DFT results

Q: What does PBEsol give for In₂AlAs₃ (space group I-4m2)?
A: The cell volume per atom is 26.3 Å3/atom.

Task: estimate the PBE result for In2ScAlN4 (space group P3m1).
Answer: cell volume per atom 14.3 Å3/atom

Q: What does RPBE+D3 give for ordered Mg₀.₂₅Cd₀.₂₅Zn₀.₅Te (space group Pm)?
A: The cell volume per atom is 31.8 Å3/atom.

Task: estimate the PBEsol result for In2PAs (space group P-4m2).
Answer: cell volume per atom 26.8 Å3/atom

Task: estimate the PBEsol result for LiPbAlBi₂ (space group Pmmm) ((001) in-plane biaxial strain of +3.6%).
Answer: cell volume per atom 33.7 Å3/atom

Q: What does PBE give for PtHg₄ (space group Im-3m)?
A: The cell volume per atom is 26.0 Å3/atom.
In experiments on it, the volume is 23.83 Å³/atom (diffraction).

Q: What does PET-OMat-S (machine-learned potential) give for magnesium telluride (space group P6₃mc) (+1% [11-20] uniaxial strain)?
A: The cell volume per atom is 34.6 Å3/atom.

Q: What does SevenNet-l3i5+D3(BJ) (machine-learned potential) give for CaPbTi₂O₆ (space group P4mm)?
A: The cell volume per atom is 12.3 Å3/atom.

Q: What does r2SCAN give for LaCu3Pt2 (space group P6/mmm)?
A: The cell volume per atom is 16.9 Å3/atom.

Q: What does PBEsol give for RbKTe₃ (space group Cmc2₁)?
A: The cell volume per atom is 37.7 Å3/atom.

Q: What does Tersoff (force field) give for GeSi3 (space group P3m1) (at 4 GPa)?
A: The cell volume per atom is 19.8 Å3/atom.

Q: What does PBEsol give for HfNb₂MoN₄ (space group P2/m) ((001) in-plane biaxial strain of +1%)?
A: The cell volume per atom is 10.8 Å3/atom.

Task: estimate the r2SCAN result for Ta₂S₅ (space group Cmmm).
Answer: cell volume per atom 24.6 Å3/atom

Q: What does MACE-MPA-0 (machine-learned potential) give for In₂Sc₄GaN₇ (space group Imm2)?
A: The cell volume per atom is 11.7 Å3/atom.

Task: estimate the r2SCAN result for Ge7C (space group Amm2).
Answer: cell volume per atom 20.0 Å3/atom

Task: estimate the PBE result for TaInS₂ (space group P-6m2).
Answer: cell volume per atom 21.5 Å3/atom